Formula, Symmetry, Case, Functional, Remark, Result, measured
berndtite (stannic sulfide), #164, "(0001) in-plane biaxial strain of -4.5%, no out-of-plane cell relaxation", r2SCAN+D3(BJ), -, calculated direct band gap 2.282 eV, "unstrained SnS2 (CdI2 type, P-3m1): smallest direct gap = 2.88 eV (single crystal, forbidden direct transitions, optical absorption)"
CdSiF₆, #148, -, DFT (LDA), -, calculated direct band gap 4.955 eV, -
BaPb₂S₃, #71, -, DFT (r2SCAN), -, calculated direct band gap 1.992 eV, -
Ba₂MgS₃, #71, -, HSEsol, -, calculated direct band gap 3.052 eV, -
lanthanum yttriate (LaYO₃), #164, under an applied pressure of 5 GPa, DFT (PBEsol), -, calculated direct band gap 3.824 eV, -
Ra₂LaSbO₆, #148, "uniaxial ε_[11-20] = +1.5%, ε⊥ = 0", hybrid DFT (HSE06), -, calculated direct band gap 5.436 eV, -
rutile-type zirconium(IV) oxide, -, under an applied pressure of 2 GPa, DFT (LDA), -, calculated direct band gap 3.534 eV, "ZrO2 (monoclinic, P21/c) at ambient pressure: smallest direct gap = 5.3 eV (electron energy loss spectroscopy)"
WN2, Fd-3m, +1.2% biaxial strain in the (001) plane, hybrid DFT (HSE06), -, calculated direct band gap 1.286 eV, -
Sn₃HfO₈, #71, keeping the Sn₃GeO₈ lattice, hybrid DFT (HSE06), -, calculated direct band gap 4.371 eV, -
lithium fluorosulfate (LiSO₃F), #12, +1.5% (001) biaxial strain, HSE06+D3(BJ), -, calculated direct band gap 8.134 eV; E_strain 0.950 meV atom⁻¹; average in-plane stress (tensile positive) 0.805 GPa, -
MgZnS2, P3m1, +2.4% biaxial strain in the (0001) plane, vdW-DF3-opt2, -, calculated direct band gap 2.057 eV, -
cinnabar-type mercury(II) telluride, -, -, hybrid DFT (HSE06), -, calculated direct band gap 1.039 eV, HgTe (F-43m): band gap = 0.0 eV (300 K)
delafossite CuAlO2, R-3m, -2% biaxial strain in the (11-20) plane, DD-RSH-CAM, -, calculated direct band gap 5.079 eV, -
boron monosulfide (BS), #42, -, DD-RSH-CAM, -, calculated direct band gap 4.737 eV, -
ordered Hg₀.₅Zn₀.₅Se, #115, under an applied pressure of 4.5 GPa, DFT (PBEsol), doubtful: the gap is so narrow that the bands may be crossed or inverted, calculated direct band gap 0.040 eV, -
Hf₃Ge₃N₈, #166, -3% (11-20) biaxial strain, hybrid DFT (HSE06), -, calculated direct band gap 2.717 eV, -
SrAgP, P63/mmc, -, HSEsol, -, calculated direct band gap 0.842 eV, -
ordered In₀.₂₅Al₀.₇₅P₀.₇₅As₀.₂₅, #6, keeping the GaAl₃P₃As lattice, evGW0@r2SCAN, -, calculated direct band gap 2.587 eV, -
TaGaF₆, #225, -, DFT (r2SCAN), -, calculated direct band gap 4.531 eV, -
ordered LiTlS₀.₅Te₁.₅, #5, +0.5% (001) biaxial strain, TASK, -, calculated direct band gap 1.380 eV, -
Ru₃As₇P₅, #1, "uniaxial ε_[010] = +3%, ε⊥ = 0", DFT (r2SCAN), -, calculated direct band gap 1.183 eV, -
ordered Zn₀.₅Hg₀.₅Se₀.₇₅Te₀.₂₅, #156, keeping the Cd₂Hg₂Se₃Te lattice, hybrid DFT (HSE06), -, calculated direct band gap 0.353 eV, -
ordered Mg₀.₂₅Hg₀.₅Zn₀.₂₅S, #121, -, PBEsol0+SOC, -, calculated direct band gap 2.473 eV, -
gamma-Si3N4, Fd-3m, "+2.4% uniaxial strain along [001], other dimensions held", LAK, -, calculated direct band gap 4.180 eV, "unstrained Si3N4 (Fd-3m): band gap = 4.85 eV (powder, soft X-ray emission and absorption)"
PbCd₄Se₅, #82, -, HSEsol, -, calculated direct band gap 2.276 eV, -
ordered In₀.₂₅Ga₀.₇₅Te₀.₅Se₀.₅, #160, "(0001) in-plane biaxial strain of +1%, no out-of-plane cell relaxation", DD-r2SCANH+SOC, -, calculated direct band gap 0.917 eV, -
ordered PbS₀.₂₅Te₀.₇₅, #166, -, HISS+SOC, -, calculated direct band gap 0.267 eV, -
ordered PbCdS₁.₅Te₀.₅, #8, -0.8% strain applied along the [010] axis, PBE0, -, calculated direct band gap 2.328 eV, -
elemental nitrogen (N), #71, under an applied pressure of 4.5 GPa, HSE06+D3(BJ), -, calculated direct band gap 8.981 eV, "N2 (Pa-3): optical gap = 8.5 eV (film, 6 K, VUV absorption)"
In₂GaTeSe₂, #156, -0.8% strain applied along the [11-20] axis, HSE06+D3(BJ), -, calculated direct band gap 0.809 eV, -
pyrite-type magnesium dioxide, -, -1.5% strain applied along the [001] axis, mBJ, -, calculated direct band gap 6.965 eV, "MgO2 (Pa-3): optical gap = 4.41 eV (nanostructure, UV-Vis absorption)"
dipotassium diselenide (KSe), #64, -, DFT (PBEsol), -, calculated direct band gap 1.553 eV, -